DFT results

## InGaN2 in R3m
revPBE+D3(BJ) results
remark: without LO-TO splitting
highest zone-center phonon frequency: 640 cm-1

## Ba₂YNbO₆ (barium yttrium niobium oxide) in Fm-3m, no. 225, +3.6% shear strain between [110] and [001]
GGA-PBEsol results
remark: without LO-TO splitting
highest zone-center phonon frequency: 804 cm-1
experimental value: unstrained Ba2YNbO6 (Fm-3m): highest zone-centre phonon = 806 cm⁻¹ (powder, Raman)

## cubic AlP
MACE-MPA-0 (machine-learned potential) results
remark: without LO-TO splitting
highest zone-center phonon frequency: 417 cm-1
experimental value: zone-centre TO phonon = 439 cm⁻¹ (sphalerite, 298 K)

## YScAlN₃ (yttrium scandium aluminum nitride) in P3m1, no. 156
PET-OMAD-S (machine-learned potential) results
remark: without LO-TO splitting
highest zone-center phonon frequency: 675 cm-1

## Ba-La-Li compound BaLaLi₁₀ in Pmmm, no. 47
PET-MAD-S 1.6 (machine-learned potential) results
remark: doubtful: it relaxed to a cell whose proportions differ from the given one's by over 8%; without LO-TO splitting
highest zone-center phonon frequency: 326 cm-1

## ordered InTe₀.₅S₀.₅ in R-3m, no. 166
PET-OMat-S (machine-learned potential) results
remark: without LO-TO splitting
highest zone-center phonon frequency: 118 cm-1

## Cu2NBr in C2
GGA-PBE results
remark: without LO-TO splitting
highest zone-center phonon frequency: 502 cm-1

## Cd₂ZnTe₃ (cadmium zinc telluride) in Imm2, no. 44, -1% biaxial strain in the (010) plane
PET-MAD-S 1.6 (machine-learned potential) results
remark: without LO-TO splitting
highest zone-center phonon frequency: 176 cm-1

## Ba₃HfSn₂O₉ (barium hafnium tin oxide) in P4/mmm, no. 123
MACE-MPA-0 (machine-learned potential) results
remark: without LO-TO splitting
highest zone-center phonon frequency: 667 cm-1

## Ba-Al compound BaAl₄ in I4/mmm, no. 139, +4.5% biaxial strain in the (001) plane, other dimensions held
LDA results
remark: without LO-TO splitting
highest zone-center phonon frequency: 290 cm-1

## PtO₂ (platinum oxide), two-dimensional crystal
PW91 results
remark: without LO-TO splitting
highest zone-center phonon frequency: 568 cm-1

## Ga2AlP3 in I-4m2
GFN1-xTB (tight binding) results
remark: without LO-TO splitting
highest zone-center phonon frequency: 385 cm-1